Crystal, Symmetry, Case, Functional, Remark, Result, experiment
cubic Al16Ir7Ti6, Fm-3m, "Ge atom occupying an Al lattice site (9-fold site), 1 in every 16 substituted", PBE, -, substitution energy 0.20 eV, -
rhombohedral yttrium orthoaluminate, R32, "N atom occupying an O lattice site (next to 2 Al and 2 Y), with 16.7% nitrogen", HSE06@PBE, -, computed widest gap near the Fermi level 2.601 eV; computed gap between filled and empty levels 1.880 eV; net spin moment of the cell 1 μB; largest spin moment on one atom 0.249 μB, -
Hf4NbC5, I4/mmm, "(110) surface, 4.6 Å film", PBEsol, -, work function 3.21 eV, -
HfZrN2Cl2, C2/m, -, PET-OMat-S+D3(BJ) (machine-learned potential), -, shear modulus (Hill average) 25.84 GPa; Young's modulus (Hill average) 67.02 GPa; Poisson's ratio (Hill average) 0.296, -
(010) orthorhombic Al2GaSb3 surface, Imm2, slab thickness = 19.8 Å, TPSS, doubtful: it includes the strain energy of another functional's geometry, surface energy 0.57 J/m2, -
alpha-tungsten disilicide, -, "neutral vacancy on the W sublattice, supercell size: 27 atoms", PBEsol, -, mean outward shift of the defect site's first shell of neighbours -0.030 Å; largest shift of a host atom 0.044 Å, -
orthorhombic PbAu2P2, Cmcm, -, r²SCAN, -, volume 21.2 Å³/atom, volume 20.64 Å³/atom (diffraction)
monoclinic WHfO5, Pm, "neutral interstitial H, -1% biaxial strain in the (001) plane of the ordered structure, 28-atom supercell", PBEsol, -, density of states within about 0.4 eV of the Fermi level 0.044 states/eV per atom, -
TiRuO4, Cmmm, "(010) surface, 13.3 Å film", r²SCAN, doubtful: it includes the strain energy of another functional's geometry, surface energy 0.68 J/m2, -
tetragonal MnNa4N2S, P4/mmm, "neutral vacancy on the Na sublattice (10-fold site), supercell size: 32 atoms", MS2, doubtful, net spin moment of the cell 2.851 μB, -
(110) cubic PtMg2Li surface, Fm-3m, slab thickness = 6.8 Å, PBE, doubtful: it includes the strain energy of another functional's geometry, surface energy 1.11 J/m2, -
orthorhombic hafnium silicate, Cmmm, -, PBE, -, computed band gap 1.92 eV, HfSiO4 (amorphous): band gap 6.0 eV
(001) monoclinic HfLa2BaO6 surface, P2_1/c, slab thickness = 13.1 Å, WC, -, electron affinity 0.46 eV, -
SbAs3, R3m, -, LDA, -, volume 22.5 Å³/atom, -
rhombohedral BiSbTe3, R3m, "nanosheet, 2-layer", PBE+D3(BJ), doubtful, ionization energy 4.83 eV, -
(110) tetragonal germanium disulfide surface, I-42d, slab thickness = 7.9 Å, PET-OMAD-S (machine-learned potential), -, surface energy 0.57 J/m2, -